Computed values

Ti3GeC2 (P63/mmc) was studied in r²SCAN, where its isotropic Poisson's ratio equals 0.205, its elastic constant C12 equals 96.8 GPa, its elastic constant C13 equals 97.5 GPa, its elastic constant C33 equals 350 GPa and its elastic constant C44 equals 138 GPa. Measurements on Ti3GeC2 (P63/mmc) find a Poisson's ratio of 0.19 (300 K, ultrasonic pulse echo). Within r²SCAN, rhombohedral boron carbide is found to have an isotropic Poisson's ratio of 0.181, an elastic constant C12 of 111 GPa, an elastic constant C13 of 70.9 GPa and an elastic constant C66 of 206 GPa. Experimentally, B4C (R-3m) has a Poisson's ratio of 0.21 (298 K, approximate value). trimanganese tetroxide (I4$_1$/amd) was studied in r²SCAN, where its isotropic Poisson's ratio equals 0.348, its elastic constant C11 equals 270 GPa, its elastic constant C12 equals 90.4 GPa, its elastic constant C13 equals 106 GPa, its elastic constant C33 equals 165 GPa and its elastic constant C44 equals 50.6 GPa. Within r²SCAN, PrRu4P12 (Im-3) is found to have an isotropic Poisson's ratio of 0.237. Within r²SCAN, CsCl-type TlBr (Pm-3m) is found to have an isotropic Poisson's ratio of 0.318, an elastic constant C11 of 42.4 GPa and an elastic constant C33 of 42.4 GPa. Measurements on it find a Poisson's ratio of 0.324 (CsCl type, single crystal, 293 K, Hill average of single-crystal constants, ultrasonic pulse) and a C11 of 37.6 GPa (cubic, single crystal, 298 K).